First-principles data

orthorhombic Bi3 Br2 Li1 O4 in Amm2 was studied in r2SCAN+rVV10, where its computed energy gap equals 2.8 eV.

triclinic Br3 Cl1 Se6 in P1 (start: r²SCAN) was studied in GW (G0W0@r2SCAN), where its computed energy gap equals 1.9 eV.

trigonal Ce1 Cr1 O6 Os1 in P312 was studied in r2SCAN with spin-orbit coupling, self-consistent, where its magnetic anisotropy constant K (r²SCAN, self-consistent) equals 4.90 MJ/m³ and its magnetocrystalline anisotropy energy per magnetic site in r2SCAN with self-consistent spin-orbit coupling equals 1.696 meV.

Within r2SCAN+rVV10, monoclinic Li1 Mn1 Sb1 Te3 in Cm is found to have a magnetic moment per atom of 0.0 μB per atom.

monoclinic Mn3 P4 in C2/m was studied in r2SCAN, where its maximum local moment m_max equals 2.44 μB, its saturation magnetization equals 0.00 T, its magnitude of the spin polarization at the Fermi level equals 0.0 % and its energy of the lowest non-ferromagnetic order relative to the ferromagnetic state equals -45 meV per magnetic atom.

Within r2SCAN+rVV10, hexagonal Br3 Cl1 Zr2 in P-6m2 is found to have a magnetic moment per atom of 0.0 μB per atom.

Within r2SCAN+rVV10, tetragonal La3 N5 W1 in I4/mcm is found to have a formation enthalpy of -1.5 eV per atom.

monoclinic Ag1 As1 S2 in P21 was studied in PBE, where its average volume per atom equals 23 A^3/atom. Experiment gives Ag1 As1 S2 (R-3) a volume of 21.44 Å³/atom (diffraction).

monoclinic Co1 La2 O6 Sn1 in P21/c was studied in r2SCAN+U, where its G equals 64 GPa and its E equals 168 GPa.

monoclinic Hf1 Lu1 N1 S2 in P21/c was studied in HSE06, where its computed energy gap equals 2.9 eV.

Within HSE06, triclinic Mo1 O6 Rb4 in P1 is found to have a computed energy gap of 2.8 eV.

Within r2SCAN+U, LiV4O5 in P-1 is found to have a volumetric mass density of 5.09 g/cm^3, a decomposition energy ΔEd (compound minus competing phases) of -1 meV per atom and a density of states at the Fermi level of 0.17 per eV per atom.